First-principles data

formula  space group  case  theory  remark  result  expt.
KBeSb  No. 187  -  AM05  -  hole effective mass (harmonic mean over directions) 0.304 m_e; Voigt–Reuss–Hill shear modulus 23.04 GPa; Young's modulus E in the Hill approximation 55.61 GPa; stiffness matrix element C11 98.23 GPa; stiffness matrix element C12 24.82 GPa  -
CuPt-ordered Ga2PAs  R3m  -  PBEsol  -  Debye temperature from elastic constants 377.2 K  -
TiSnO₄  No. 109  -  HSE06  -  formation energy per atom -2.40 eV per atom  -
PdCu₄Sb  No. 216  at a pressure of 12 GPa  r2SCAN+rVV10  -  mean atomic volume 12.7 Å^3/atom  -
Sc2GaAl2N5  I-4m2  on the lattice of In2GaAl2N5  HISS  -  calculated smallest direct gap 4.332 eV  -
LiCu₂Sb₂  No. 139  -  r²SCAN  -  mean atomic volume 20.9 Å^3/atom  -
Cd₃Sn₂ZnO₆  No. 5  -  PBEsol  -  mean atomic volume 16.8 Å^3/atom  -
B₂CSe  No. 122  -  SevenNet-l3i5 (machine-learned potential)  without LO-TO splitting  highest-frequency Γ mode without LO–TO splitting 870 1/cm  -
Sc₆AsP₂Se₃  No. 12  -  LDA  -  electronic density of states near the Fermi level (within about 0.4 eV) 0.372 states/eV per atom; mixing energy relative to Sc₂AsSe and Sc₂PSe in the P4/mmm structure -0.950 meV per atom  -
NbIr₄  No. 87  -  PBEsol  -  electronic density of states near the Fermi level (within about 0.2 eV) 0.810 states/eV per atom; Voigt–Reuss–Hill shear modulus 191.6 GPa; Young's modulus E in the Hill approximation 484.3 GPa; stiffness matrix element C11 571.9 GPa; stiffness matrix element C12 205.4 GPa; stiffness matrix element C13 250.1 GPa  -
MgWPt₂  No. 123  -  r²SCAN  -  mean atomic volume 15.4 Å^3/atom  -
K₂ThBr₆  No. 162  +2% [112̄0] uniaxial strain  HSE06+D3(BJ)  doubtful: the k-points may have missed a band edge, or a crossing of bands  calculated energy band gap 5.56 eV  -
KLuTe2  R-3m  -  PBEsol  -  formation energy per atom -1.31 eV per atom  -
Rb₂LaYTe₄  No. 10  -  PBEsol  -  bulk modulus 28 GPa  -
Ba2CaSiO  C2/m  -  PET-OMAD-S (machine-learned potential)  -  polycrystalline transverse sound velocity 2.469 km s⁻¹; Debye temperature from elastic constants 272.6 K  -
OsHBr₆  No. 12  -  r2SCAN+D3(BJ)  -  net magnetic moment μ 0.00 μB per atom  -
Ta₃Ru  No. 223  lattice parameters set to Mo₃Ru values  OFR2  -  electronic density of states near the Fermi level (within about 0.2 eV) 0.581 states/eV per atom  -
Ti₂Ir₂NiCuAl₂  No. 115  -  PBEsol  -  bulk modulus 203 GPa  -
W₂Ni₄Al₃Ge₃  No. 139  -  r2SCAN+rVV10  -  mean atomic volume 13.0 Å^3/atom  -
Nb₂InC (niobium indium carbide)  No. 160  -  HSE06  -  electronic density of states near the Fermi level (within about 0.2 eV) 0.353 states/eV per atom; average Fermi velocity 5.469 10⁵ m/s  -
palladinite (palladium(II) oxide)  -  +1% [001] uniaxial strain  optB86b-vdW  -  mean atomic volume 12.6 Å^3/atom  unstrained PdO (P42/mmc): volume 12.23 Å³/atom (diffraction)
KGaSiS₄  No. 82  -  r²SCAN  -  mean atomic volume 24.9 Å^3/atom  -
Ba2ScTaO6  I4/m  on the lattice of Sr2ScTaO6  PBEsol0+SOC  -  calculated energy band gap 5.39 eV  unstrained Ba2ScTaO6 (Fm-3m): band gap 4.66 eV (powder, diffuse reflectance)
NbCoGa₂  No. 123  -3% strain along [100], no Poisson relaxation  MACE-MPA-0 (machine-learned potential)  -  strain-induced change in total energy 9.497 meV per atom; σ_uniaxial (tensile > 0) -7.596 GPa  -